We ran GGA-PBE on Ag substituting for Pd in Pd in Fm-3m (1 in 27) and found that its a is 3.950 Å, its mean dopant–neighbour distance over the 12 closest atoms is 2.800 Å and its volume change per atom is 0.541 %.
We ran GGA-PBE on a sheet of 3R-WS2 in R3m (N = 2 layers) (remark: doubtful) and found that its electron affinity (EA) is 3.83 eV.
We ran GGA-PBEsol on neutral Sb_In in ordered In0.5Ga0.5Sb in P3m1 (simulation box of 36 atoms) and found that its mean outward relaxation of the nearest neighbours around the defect is 0.121 Å and its displacement d_max of the most displaced host atom is 0.165 Å.
When the (010) surface of TiNbSiGe in Cm (3.6 Å film) is calculated with WC, the N(E) within ~0.2 eV of E_F is 0.902 states/eV per atom.
When a (0001) film of Co (around 10 angstroms thick, outermost cobalt swapped out for copper) is calculated with GGA-PBE, the N(E) within ~0.2 eV of E_F is 0.838 states/eV per atom, the spin polarization P close to the Fermi level is -59.55 % and the largest atomic spin magnetic moment is 1.702 Bohr magnetons.
When neutral V_O (next to 1 Ge) in Hf2GeSiO8 in I-4 (pure-element reservoirs, 24-atom supercell) is calculated with MACE-MPA-0 (machine-learned potential), the E_form is 4.18 eV.
We ran GGA-PBEsol on Hf3ZrO8 in P1 and found that its m_e* is 1.34 m0.
When Li_Pd (11-fold site) in Pd6GeSi2 in P31m (1 out of 18) is calculated with PET-OMat-S (machine-learned potential), the substitution energy is -0.12 eV.
When a sheet of brucite-type H2FeO2 (N = 3 layers) is calculated with r2SCAN+rVV10, the z_max − z_min of the atomic positions is 12.93 Å and the mean interlayer d-spacing is 4.473 Å.
As measured, ZrTiO4 (orthorhombic alpha-PbO2 type, disordered, Pbcn) has a formation enthalpy of -2015 kJ/mol, or -3.481 eV/atom (powder, 298 K, oxide-melt solution calorimetry with tabulated oxide enthalpies). We ran GGA-PBEsol on ordered Zr0.5Ti0.5O2 in Pmmm and found that its ΔE_f is -3.23 eV atom⁻¹.
We ran HSE on a sheet of Bi3SbTe6 in Cm (N = 2 layers) and found that its ionization energy is 5.10 eV.
When CsKRb2I2Br2 in I-4m2 is calculated with GGA-PBE, the ΔE_f is -1.70 eV atom⁻¹.